Compound, Symmetry, System, Theory, Remark, Result, expt.
tetragonal U3Si, -, "(1 0 1) surface plane, 7.3 Å thin film", DFT (LDA), doubtful: it includes the strain energy of another functional's geometry, E_surf 2.1 J m⁻², -
Ti2Pt, -, "film with its surfaces parallel to the (100) planes, ~8 Å thick, outermost Pt replaced by Ag", MS0, -, E_vac − E_F 3.7 eV, -
Au2Cu, "I4/mmm, tetragonal", "(0 0 1) surface plane, 11.4 Å thin film", DFT-PBEsol, -, E_surf 1.0 J m⁻², -
Sr2V2O7, -, "(110) film, about 12 Å thick (on the ordered crystal's own axes), with Se for the outermost O", DFT-r2SCAN, -, EA 4.2 eV, -
Zr2Sn, "Pnma, orthorhombic", "Sn_Zr (q = 0) (site 2 of 2), 24 atoms per supercell", DFT-HSE06, -, density of electronic states g(E) within roughly 0.4 eV on either side of the Fermi level 0.566 states/eV per atom, -
NbPtCu4, F-43m, "Zn substituting for Cu, 1 in 16", DFT-PBEsol, -, density of electronic states g(E) within roughly 0.4 eV on either side of the Fermi level 0.476 states/eV per atom, -
ScCu5Sn2, "P4/mmm, tetragonal", "Hf_Sc, 1 out of 4", DFT-PBEsol, -, density of electronic states g(E) within roughly 0.4 eV on either side of the Fermi level 0.309 states/eV per atom, -
LuSeO3F, "P2_1/m, monoclinic", "(0 1 0) surface plane, 3.4 Å thin film", HISS, -, EA 2.0 eV, -
Sr2Sb2O2S3, "C2/m, monoclinic", "As_S (10-fold site), 1 out of 9", DFT-HSE06, -, calculated largest gap near E_F 1.540 eV; calculated electronic gap between occupied and empty levels 0.000 eV, "undoped Sr2Sb2O2S3 (P21/c): band gap 2.44 eV (powder, diffuse reflectance)"
ordered In0.25Al0.5Ga0.25P0.5Sb0.5, "P1, triclinic", -, DFT-r2SCAN, -, polycrystalline longitudinal sound velocity 5.154 km s⁻¹; polycrystalline shear wave velocity 2.943 km s⁻¹; Debye temperature derived from elastic moduli 330.0 K, -
TiTa4Mo5, "P4/mmm, tetragonal", "(1 0 1) surface plane, 9.4 Å thin film", EAM (force field), -, E_surf 2.4 J m⁻², -
Ba2Sr2Ca3, P-1, "(001) surface, 17.4 Å film", DFT-r2SCAN, -, density of electronic states g(E) within roughly 0.2 eV on either side of the Fermi level 1.409 states/eV per atom, -
Mg2ZrTiNi4Bi4, I-4, -, DFT-r2SCAN, doubtful, electron effective mass 1.18 m_0, -
ScTaRuFe, F-43m, "W substituting for Ta, 1 in 8", PET-OMat-S (machine-learned potential), -, substitution energy 1.0 eV, -
MgFeIr2, "P4/mmm, tetragonal", -, PBEsol+DMFT, -, maximum PM-phase persistent d-shell moment 1.338 μB; largest equal-time local magnetic moment of any d shell 2.163 μB, -
Sb4O5Br2, "P2_1/c, monoclinic", -, DFT-PBEsol, -, calculated largest gap near E_F 2.269 eV; calculated electronic gap between occupied and empty levels 2.269 eV, "band gap 3.4 eV (powder, UV-vis absorption edge)"
Zr10Ga3Bi3, "P-62m, hexagonal", -, DFT-HSE06, -, formation energy -0.6 eV/atom, -
RbCrC2O6, "R-3, rhombohedral", "V_Cr (q = 0), 40 atoms per supercell", DFT-HSE06, -, calculated largest gap near E_F 2.459 eV; calculated electronic gap between occupied and empty levels 0.664 eV; net magnetic moment of the simulation cell (spin only) 6 μB; highest spin magnetic moment among all atomic sites 2.174 μB, -
Ca5ZnO6, "C2/m, monoclinic", -, DFT-HSE06, -, atomic volume 13 Å3/atom, -
Al3Ga3NP3As2, "Pm, monoclinic", -, DFT (LDA), doubtful: it includes the strain energy of another functional's geometry, mixing energy relative to Ga6NP3As2 and Al6NP3As2 in the Pm structure 11.05 meV/atom, -
ordered PtS0.5Se1.5, "P3m1, trigonal", "Fe_Pt (next to 3 S and 3 Se), 1 out of 8", rev-vdW-DF2, -, density of electronic states g(E) within roughly 0.4 eV on either side of the Fermi level 0.298 states/eV per atom; spin polarisation in the vicinity of the Fermi level -25.60 %; net magnetic moment of the simulation cell (spin only) 1.023 μB; highest spin magnetic moment among all atomic sites 0.988 μB, -
Mn2FeCo, -, "(11-20) film, about 7 Å thick, with Ni for the outermost Mn", HSEsol, -, calculated band-gap energy 0.0 eV, -
AgCu7, "I4/mmm, tetragonal", -, MACE-MPA-0 (machine-learned potential), -, formation energy 0.0 eV/atom, -
Ni8Sb, "I4/mmm, tetragonal", -, PBEsol+DMFT, -, maximum PM-phase persistent d-shell moment 0.229 μB; largest equal-time local magnetic moment of any d shell 1.024 μB; m*/m_band 1.950, -
Li9NS3, "Pm-3m, cubic", "N_S (q = 0), 52 atoms per supercell", TASK, -, net magnetic moment of the simulation cell (spin only) 1 μB; highest spin magnetic moment among all atomic sites 0.561 μB, -
α-AgGaO2, R-3m, "Hf substituting for Ga, 14.3% Hf", DFT-r2SCAN, -, lattice constant a 3.018 Å; unit-cell edge length c 19.02 Å; ⟨d⟩ from the doped site to its 6 NNs 2.085 Å; per-atom volume change ΔV/V_0 4.459 %, -
La4SnPbO10, P2/m, -, SCAN+rVV10, -, calculated band-gap energy 1.6 eV, -
ZrPdAg, "P6_3/mmc, hexagonal", "(11-20) surface plane, 9.4 Å thin film", HSE03, -, E_vac − E_F 4.0 eV, -
CsVCl6, "C2/m, monoclinic", "(0 1 0) surface plane, 17.2 Å thin film", DFT-PBEsol, -, ionization potential 7.0 eV, -
HPbSeBr, "C2/m, monoclinic", "S_Br, 1 out of 6", GAM, doubtful: it includes the strain energy of another functional's geometry, substitution energy 2.2 eV, -
Ti2Co3Ge, "P6_3/mmc, hexagonal", "(10-10) surface plane, 8.3 Å thin film", DFT-HSE06, -, calculated band-gap energy 0.0 eV, -
ScTaN2, "P6_3/mmc, hexagonal", "(11-20) surface plane, 4.6 Å thin film", DFT-r2SCAN, -, density of electronic states g(E) within roughly 0.2 eV on either side of the Fermi level 0.421 states/eV per atom, -